ErPd2Si2 (I4/mmm): theory against experiment

Lattice constant c: calculated: GGA-PBEsol 9.91 Å | lab: 9.855 Å (diffraction)
Lattice constant a: calculated: GGA-PBEsol 4.091 Å | lab: 4.099 Å (tetragonal ThCr2Si2-type, 300 K, powder X-ray diffraction); 4.072 Å (diffraction)
Volume: calculated: r²SCAN 16.71 Å³/atom; GGA-PBEsol 16.62 Å³/atom; PET-OMat-S (machine-learned potential) 16.99 Å³/atom | lab: 16.34 Å³/atom (diffraction)
Net moment: calculated: PBEsol+SOC 0.48 μB/atom; HSE12s 0.609 μB/atom; HSE 0.603 μB/atom; r²SCAN 0.573 μB/atom; GGA-PBEsol 0.504 μB/atom | lab: 1.52 μB (saturation moment per atom, single crystal, in a saturating field, along c, 1.8 K, vibrating-sample magnetometry at 120 kOe along the easy c axis)